{"compound": "MnP-type NiGe", "method": "PBEsol", "lattice constant a [Å]": 5.322, "b-axis length [Å]": 3.429, "cell parameter along the c axis [Å]": 5.745, "volumetric mass density [g/cm3]": 8.320, "average nearest-neighbor distance [Å]": 2.323, "minimum atomic pair distance r_min [Å]": 2.323, "measured": "a = 5.381, b = 3.428, c = 5.811 Å (diffraction, on the paper's own axes)"}
{"compound": "TiPtPd2Si4", "space_group": "Pm", "system": "neutral Si-on-Pt antisite, 32-atom cell, from the pure elements", "method": "PBE", "remark": "doubtful: it includes the strain energy of another functional's geometry", "formation energy E_f [eV]": 2.50}
{"compound": "Br5 Cl5 Cs1 Rb1 Sn4", "space_group": "P1", "method": "LDA", "mean atomic volume [Å^3/atom]": 28.2}
{"compound": "L12 NbCo3", "space_group": "Pm-3m", "method": "PBEsol", "density of states N(E) averaged over approximately E_F ± 0.4 eV [states/eV per atom]": 1.052}